{"formula": "Na2Mn2AsSb", "sg": "P4mm", "xc": "r²SCAN", "remark": "not the ground state; doubtful: it includes the strain energy of another functional's geometry", "formation enthalpy [eV per atom]": -0.3}
{"formula": "MgLu2Ta", "sg": "Fm-3m", "xc": "PBEsol", "near-Fermi-level density of states (DOS, window half-width ≈ 0.2 eV) [states/eV per atom]": 2.049, "Fermi velocity averaged over the Fermi surface [10⁵ m/s]": 1.891}
{"formula": "AuScSn₂O₆", "sg": "Pmm2", "xc": "PBE", "remark": "doubtful", "hole eff. mass (directional harmonic avg.) [mₑ]": 2.135}
{"formula": "Hf₂TiVN₄", "sg": "P2/m", "case": "ε_biax = -2.4% in the (001) plane", "xc": "MACE-MPA-0 (machine-learned potential)", "strain energy per atom [meV atom⁻¹]": 15.31, "mean biaxial stress (tension positive) [GPa]": -10.05}
{"formula": "GeSnSe₄", "sg": "Imma", "xc": "MACE-MPA-0 (machine-learned potential)", "G_H [GPa]": 16.11, "E_Hill [GPa]": 41.56, "VRH Poisson's ratio": 0.289, "isotropic aggregate V_P [km/s]": 3.166, "polycrystalline transverse sound velocity [km/s]": 1.723, "θ_D from the mean sound velocity [K]": 193.5}
{"formula": "TaMoCo6", "sg": "P4/mmm", "case": "at 7.5 GPa", "xc": "PBEsol", "unit-cell parameter a [Å]": 5.011, "c [Å]": 3.539, "calculated density [g cm⁻³]": 11.78, "average nearest-neighbor distance [Å]": 2.477, "shortest Mo nearest-neighbour distance [Å]": 2.479, "first-shell Mo bond distance (max.) [Å]": 2.505}
{"formula": "PtSnWTe6", "sg": "P3m1", "xc": "r2SCAN+rVV10", "near-Fermi-level density of states (DOS, window half-width ≈ 0.2 eV) [states/eV per atom]": 0.560}
{"formula": "AgZn", "sg": "Pm3̄m", "case": "cell parameters taken from MnZn", "xc": "PET-OMat-S (machine-learned potential)", "remark": "without LO-TO splitting", "maximum zone-center phonon frequency (no LO-TO splitting) [cm-1]": 217}
{"formula": "WMo₃O₁₂", "sg": "Pm", "case": "ε_biax = +0.5% in the (001) plane", "xc": "r2SCAN+rVV10", "hole eff. mass (directional harmonic avg.) [mₑ]": 1.758}
{"formula": "Ti₂VTa₂C₅", "sg": "R3̄m", "case": "ε_biax = +1.5% in the (0001) plane", "xc": "MS2", "near-Fermi-level density of states (DOS, window half-width ≈ 0.2 eV) [states/eV per atom]": 0.355}
{"formula": "BaFe2HfO6", "sg": "R3", "case": "+2% biaxial strain in the (10-10) plane, other dimensions held", "xc": "PBE", "calculated E_g [eV]": 0.8}
{"formula": "BaAl₂HfO₆", "sg": "P4/mmm", "xc": "LAK", "hole eff. mass (directional harmonic avg.) [mₑ]": 2.224}
{"formula": "platinous sulfide", "sg": "P4₂/mmc", "xc": "PBEsol", "wavenumber of the lowest-lying optical phonon at the Brillouin zone centre (negative if imaginary) [cm-1]": 105.8}
{"formula": "Be₃AlPBi₂", "sg": "P6̄m2", "case": "pressurized to 8 GPa", "xc": "r²SCAN", "volume [A^3/atom]": 18}
{"formula": "NiCoN2Cl2", "sg": "Amm2", "xc": "rev-vdW-DF2", "remark": "not the ground state", "volume [A^3/atom]": 14}
{"formula": "HfSi₃C₂Ge₂", "sg": "P3m1", "xc": "LDA", "remark": "doubtful: it includes the strain energy of another functional's geometry", "formation enthalpy [eV per atom]": 0.1}
{"formula": "BeO", "sg": "F-43m", "xc": "GW (G0W0 from PBE)", "calculated E_g [eV]": 9.4, "measured": "BeO (wurtzite, P63mc): band gap = 10.6 eV"}
{"formula": "rutile TaO2", "sg": "P42/mnm", "case": "+0.5% biaxial strain in the (001) plane", "xc": "PBE", "volume [A^3/atom]": 12, "measured": "unstrained TaO2 (I41/a): volume = 11.31 Å³/atom (diffraction)"}
{"formula": "MgZnO₂", "sg": "Cm", "case": "(010) in-plane biaxial strain of +2%, no out-of-plane cell relaxation", "xc": "PBEsol", "strain energy per atom [meV atom⁻¹]": 7.106, "mean biaxial stress (tension positive) [GPa]": 5.295}
{"formula": "Hg₂Cd₂S₃Se", "sg": "P3m1", "case": "ε_biax = -1% in the (112̄0) plane", "xc": "PBEsol", "strain energy per atom [meV atom⁻¹]": 1.239, "mean biaxial stress (tension positive) [GPa]": -0.711}
{"formula": "Cs₂CdPbBr₆", "sg": "Fm3̄m", "case": "ε_biax = -1% in the (001) plane", "xc": "LAK", "electron effective mass m* [mₑ]": 0.29}
{"formula": "L12 lanthanum tristannide", "xc": "MACE-MPA-0 (machine-learned potential)", "wavenumber of the lowest-lying optical phonon at the Brillouin zone centre (negative if imaginary) [cm-1]": 33.73}
{"formula": "Sr2HfNbO6", "sg": "P4/mmm", "xc": "WC", "near-Fermi-level density of states (DOS, window half-width ≈ 0.2 eV) [states/eV per atom]": 0.272}
{"formula": "Re₂S₃Te", "sg": "P3m1", "xc": "PBE", "near-Fermi-level density of states (DOS, window half-width ≈ 0.2 eV) [states/eV per atom]": 0.706, "spin polarisation near the Fermi level [%]": 18.19, "largest atomic spin magnetic moment [Bohr magnetons]": 0.413}